DFT results

cadmium molybdenum fluoride (CdMoF6) in R-3 | DFT-r2SCAN | maximum local spin moment 1.281 μB
barium lanthanum ruthenium oxide (Ba2LaRuO6) in R-3, +2% [11-20] uniaxial strain, lateral dimensions fixed | DFT-r2SCAN (remark: not the ground state) | maximum local spin moment 1.826 μB | E(ε) − E(0) 3.665 meV/atom | uniaxial tensile stress (negative in compression) 3.776 GPa; vs expt.: unstrained Ba2LaRuO6 (P-1): ordered moment = 1.96 μB (powder, for Ru, neutron diffraction)
magnesium nickel oxide (MgNiO2) in Pmmm, under uniaxial strain of -3% in the [001] direction | TASK | maximum local spin moment 1.544 μB
Br4Cs2I2MnSr in I4/mmm | LAK | maximum local spin moment 4.521 μB
BaMnWO6 in P312, +2% uniaxial strain along [11-20] | LAK | maximum local spin moment 2.898 μB
Cr2O7P2 in C2/m | mTASK (remark: not the ground state) | maximum local spin moment 3.924 μB
copper manganese tin sulfide (Cu2MnSnS4) in I-4 | PBEsol+SOC (remark: not the ground state) | maximum local spin moment 4.030 μB | largest single-atom μ_orb (magnitude) 0.004 μB; vs expt.: Cu2MnSnS4 (I-42m): ordered moment = 4.28 μB (single crystal, for Mn, 2 K, single-crystal neutron diffraction)
strontium iron oxide (SrFe2O6) in P-31m, lattice fixed to that of SrRu2O6 | DFT (LDA) | maximum local spin moment 2.202 μB